AgAlO2 (Pna21): calculated and measured properties

Band gap. Calculations give 1.28 eV with r²SCAN, 2.13 eV with r2SCANh, 1.28 eV with r2SCAN+D4, 2.68 eV with M06-SX, 2.12 eV with TASK, 3.37 eV with SCAN0, 0.90 eV with optPBE-vdW, 0.81 eV with GGA-PBE, 0.76 eV with GGA-PBEsol, 2.54 eV with GW (G0W0 from r2SCAN), 2.39 eV with HSE, 2.34 eV with mBJ, 1.24 eV with r2SCAN+rVV10 and 2.12 eV with GW (G0W0 from PBEsol). Measurements give 2.8 eV (powder), 2.95 eV (orthorhombic β) and 2.83 eV.

Volume. Calculations give 12.73 Å³/atom with r²SCAN, 12.64 Å³/atom with WC, 12.84 Å³/atom with HSE, 12.26 Å³/atom with PET-OMAD-S+D3(BJ) (machine-learned potential), 13.16 Å³/atom with PET-OMat-S (machine-learned potential), 12.58 Å³/atom with r2SCAN+rVV10, 12.05 Å³/atom with LDA, 12.67 Å³/atom with r2SCANh, 12.97 Å³/atom with mBEEF, 12.64 Å³/atom with PET-MAD-S 1.6+D3(BJ) (machine-learned potential), 12.62 Å³/atom with r2SCAN+D3(BJ)-ATM, 12.56 Å³/atom with GGA-PBEsol, 13.22 Å³/atom with optPBE-vdW and 13.17 Å³/atom with GGA-PBE. In the lab it is 12.73 Å³/atom (diffraction).